First-principles data

[PET-MAD-S 1.6+D3(BJ) (machine-learned potential)] YScAl2N4 (Pmm2, #25): cell volume per atom = 11 Å³ per atom
[HSE06@PBE] TeSe5 (C2, #5): calculated VBM–CBM gap = 0.8 eV
[PBE] cubic PbHfO3 (Pm-3m), started as Pmmm (remark: doubtful: it includes the strain energy of another functional's geometry): E_form = -2.5 eV/atom
[PBEsol] Zr2VN3 (C2/m, #12): magnetic moment per atom = 0.0 μB/atom
[PBE] SrPbHf2O6 (P4/mmm) (remark: doubtful: it includes the strain energy of another functional's geometry): E_form = -2.9 eV/atom
[PBE+D3(BJ)] In2AlP2As (Imm2, #44) (remark: doubtful: it includes the strain energy of another functional's geometry): E_form = -0.3 eV/atom
[PBEsol+D3(BJ)-ATM] zinc-blende beryllium sulfide, uniaxial strain ∥ [001]: -2%: cell volume per atom = 14 Å³ per atom
[PBEsol] Sb2O5 (P21/c), +1.6% biaxial strain in the (100) plane (remark: doubtful: this method may have relaxed the cell to another structure than the given one): CBM effective mass = 0.19 m₀
[PET-OMat-S (machine-learned potential)] Li2AuGe (F-43m, #216), pressurized to 3 GPa: cell volume per atom = 15 Å³ per atom [experimental value: Li2AuGe (F-43m) at ambient pressure: volume 14.68 Å³/atom (diffraction)]
[PBEsol] W2MoS5Se, two-dimensional (2D) nanosheet, uniaxially strained by -0.5% along a shortest lattice vector (remark: doubtful): ionization potential (IP) = 5.8 eV
[PBE] Zr2NTe (Pmm2), +1.5% biaxial strain in the (100) plane: longest Zr–X distance (X = first-shell neighbor) = 2.495 Å, strain along the (100) plane normal = -0.484 %
[PET-MAD-S 1.6 (machine-learned potential)] HgZnS2 (P63mc, #186): E_form = -0.6 eV/atom